Within rVV10, Mo4Se5Te3 (P3m1) (remark: without LO-TO splitting) is found to have a highest-frequency Γ mode without LO–TO splitting of 321 1/cm.
GeBi4Te7 (P-3m1) (+4.5% shear strain between [1-100] and [0001]) was studied in B3PW91, where its calculated direct band gap equals 1.328 eV. In experiments on unstrained GeBi4Te7 (P-3m1), the band gap is 0.21 eV (powder, temperature dependence of resistivity in the intrinsic region).
Within SevenNet-0 (machine-learned potential), In3SbSe2 (Immm) (at 0.5 GPa) (remark: without LO-TO splitting) is found to have a highest-frequency Γ mode without LO–TO splitting of 123 1/cm.
Within HSE06, VWPt6 (P-6m2) is found to have a calculated band gap of 0.00 eV.
GeSi5N8 (F-43m) (at 4 GPa) was studied in GFN1-xTB (tight binding), where its atomic volume equals 9.1 Å³/atom.
Sr3BaS4 (Cmmm) was studied in optB88-vdW, where its atomic volume equals 29.2 Å³/atom.
Within SevenNet-0 (machine-learned potential), YHfCu2 (P4/mmm) is found to have a G_VRH of 27.23 GPa, a Hill Young's modulus EH of 74.45 GPa, a second-order elastic constant C11 of 125.2 GPa, a second-order elastic constant C12 of 86.05 GPa, a second-order elastic constant C13 of 78.85 GPa and a second-order elastic constant C33 of 107.3 GPa.
SnCdPAs (I2_12_12_1) was studied in r2SCAN, where its lowest zone-centre optic mode frequency (negative when imaginary) equals 51.12 1/cm, its average κL at 300 K equals 11.97 W/m-K and its mean phonon thermal conductivity κph at 300 K, excluding phonon-isotope scattering equals 12.28 W/m-K.
Cs3TaS4 (I-43m) was studied in PBEsol, where its enthalpy of formation equals -1.27 eV/atom.
Mo4V (R-3m) was studied in HISS (remark: without LO-TO splitting), where its highest-frequency Γ mode without LO–TO splitting equals 301 1/cm.
Within r2SCAN, Ga4InP2As3 (R3m) (at 1 GPa) is found to have a lowest zone-centre optic mode frequency (negative when imaginary) of 43.28 1/cm.
Within r2SCAN+D3(BJ)-ATM, Na2CdGeSe4 (I-4) is found to have a mean high-frequency relative permittivity of 4.862, a n_avg (long-wavelength limit, mean over directions) of 2.205 and a Δn (ne − no) of 0.029.
Al5P4As (I-4) was studied in PBEsol, where its n_avg (long-wavelength limit, mean over directions) equals 2.927.
V7Cr (I4/mmm) (+3% biaxial strain in the (001) plane) was studied in PBEsol (remark: without LO-TO splitting), where its highest-frequency Γ mode without LO–TO splitting equals 287 1/cm.
Within MEAM (force field), B2 CuPd (Pm-3m) (-1.5% biaxial strain in the (111) plane) (remark: without LO-TO splitting) is found to have a highest-frequency Γ mode without LO–TO splitting of 193 1/cm.
Within PET-MAD-S 1.6 (machine-learned potential), Nb7Ta2 (C2/m) (+2% biaxial strain in the (100) plane) is found to have an atomic volume of 18.4 Å³/atom.